At the PBEsol+D3 level, Zn2SeTe in Pmn21, orthorhombic shows a lowest optical phonon at the zone centre (negative if imaginary) of 26.30 cm⁻¹.
According to PET-OMAD-S (machine-learned potential), TlCN2 in P63/mmc, hexagonal has a lowest optical phonon at the zone centre (negative if imaginary) of 27.94 cm⁻¹.
According to PBEsol, WMoN2 in P-3m1, trigonal (ε_biax = +2.4% in the (0001) plane) has a density of states within about 0.2 eV of the Fermi level of 0.443 states/eV per atom, a mean Fermi velocity of 7.176 10⁵ m/s, an energy relative to the unstrained cell of 23.10 meV/atom and a mean in-plane stress, positive in tension of 15.47 GPa.
At the PBE level, SnPtS4 in P-3m1, trigonal shows a hole mass (harmonic mean over directions) of 1.391 m_e.
At the PBE level, ScYAl2O6 in R3 shows a calculated band gap of 4.6 eV.
According to LDA, Fe2CoPd in Imm2, orthorhombic (keeping the Fe2CoNi lattice) has a calculated band gap of 0.0 eV.
According to PET-OMat-S (machine-learned potential), VAl5 in R-3c, rhombohedral has a volume of 15 Å³/atom.
At the PET-MAD-S 1.6 (machine-learned potential) level, LiGa3 in Pm-3m (on the lattice of LiAl3) shows a lowest optical phonon at the zone centre (negative if imaginary) of 86.01 cm⁻¹.
At the PBE level, Cu2SSe in P3m1, trigonal shows a volume of 19 Å³/atom.
At the r²SCAN+D3(BJ) level, Ta3VO10 in Pm, monoclinic shows a hole mass (harmonic mean over directions) of 2.436 m_e.
At the PBEsol level, antifluorite Rb2S in Fm-3m (-3% biaxial strain in the (001) plane, other dimensions held) shows a calculated smallest direct gap of 2.454 eV.
According to PBE, BaAgAs in P63/mmc (+0.75% uniaxial strain along [0001]) has a mean transverse strain of -0.125 %.
At the LDA level, PbGeO2 in P4/nmm, tetragonal shows a lowest optical phonon at the zone centre (negative if imaginary) of -79.31 cm⁻¹.
According to PBE+U, Gd5Pb3Sn in P63/mcm, hexagonal has a largest spin moment on one atom of 7.120 μB.
Experimentally, PbTiO3 (P4mm) has a volume of 12.62 Å³/atom (298 K, diffraction). According to PBEsol, cubic perovskite lead(II) titanate (Pm-3m starting model) has a volume of 12 Å³/atom.
In experiments on VN (Fm-3m), the shear modulus is 159 GPa (isotropic average) and the Young's modulus is 380 GPa (cubic, 298 K). In experiments on VN (Fm-3m), the C11 is 533 GPa (film, line-focus acoustic microscopy). In experiments on VN (cubic, Fm-3m), the C12 is 142 GPa (epitaxial single-crystal film on MgO(001), 2.6 um thick, SAW velocity directional variation). At the PBE level, rock-salt vanadium(III) nitride in Fm-3m, cubic shows a density of states within about 0.2 eV of the Fermi level of 0.868 states/eV per atom, a mean Fermi velocity of 4.288 10⁵ m/s, a shear modulus (Hill average) of 159.8 GPa, a Young's modulus (Hill average) of 410.0 GPa, an elastic constant C11 of 618.8 GPa and an elastic constant C12 of 162.8 GPa.
At the LDA level, HfZr2WF12 in R-3m, rhombohedral shows a volume of 16 Å³/atom.
At the PBEsol level, ThCN in C2/m, monoclinic (ε_biax = +2% in the (100) plane) shows a static dielectric constant of 20.
At the AM05 level, layered LiCoO2 in R-3m shows a hole mass (harmonic mean over directions) of 3.878 m_e.
According to r2SCAN, YSc2InN4 in I4/mmm, tetragonal (remark: doubtful: two programs disagree under PBEsol) has a hole mass (harmonic mean over directions) of 0.536 m_e.
According to PBEsol+D3(BJ), AlB2As3 in P-3m1, trigonal (at a pressure of 1.5 GPa) has a density of states within about 0.4 eV of the Fermi level of 0.329 states/eV per atom.
According to HSE06@PBE, Zn3SeTe2 in P3m1 (-1% biaxial strain in the (0001) plane) has a calculated smallest direct gap of 1.455 eV.
According to PBE, Sn3SiGe4 in P3m1 (-1.5% biaxial strain in the (11-20) plane) has a lowest optical phonon at the zone centre (negative if imaginary) of 28.46 cm⁻¹.
At the PBE level, Hf3ZrO8 in Pmm2, orthorhombic (under uniaxial strain of +3% in the [010] direction, other dimensions fixed) shows a calculated smallest direct gap of 4.259 eV.
According to EAM (force field), CoCu in P3m1 has a volume of 12 Å³/atom.
According to WC, β-trigermanium tetranitride (ε_biax = +1.2% in the (0001) plane) (remark: doubtful) has a hole mass (harmonic mean over directions) of 3.428 m_e.
At the LDA level, beta-gallium monosulfide (ε_biax = +1.5% in the (0001) plane) shows an energy relative to the unstrained cell of 4.221 meV/atom and a mean in-plane stress, positive in tension of 2.130 GPa.
According to PET-OMat-S (machine-learned potential), BaCu3O4 in Cmmm, orthorhombic (+3% biaxial strain in (001), no Poisson relaxation) has an energy relative to the unstrained cell of 27.07 meV/atom and a mean in-plane stress, positive in tension of 8.634 GPa.
According to GFN1-xTB (tight binding), InGa2BP4 in P3m1, trigonal (P3m1 configuration, 40% heteroatomic pairs) has an energy relative to the P3m1 order with 20% unlike pairs of -38.59 meV/atom.
According to SevenNet-0 (machine-learned potential), Cd3BN3 in P4/mmm, tetragonal has a shear modulus (Hill average) of 26.64 GPa, a Young's modulus (Hill average) of 73.46 GPa, an elastic constant C11 of 171.7 GPa, an elastic constant C12 of 67.94 GPa, an elastic constant C13 of 65.70 GPa and an elastic constant C33 of 166.4 GPa.
According to PBE, Ga5AlAs6 in R3, rhombohedral has a volume of 24 Å³/atom.
Experiment gives AlN (F-43m) a smallest direct gap of 5.93 eV (film, spectroscopic ellipsometry). At the GW (G0W0 from PBE) level, AlN in F-43m shows a calculated smallest direct gap of 5.426 eV.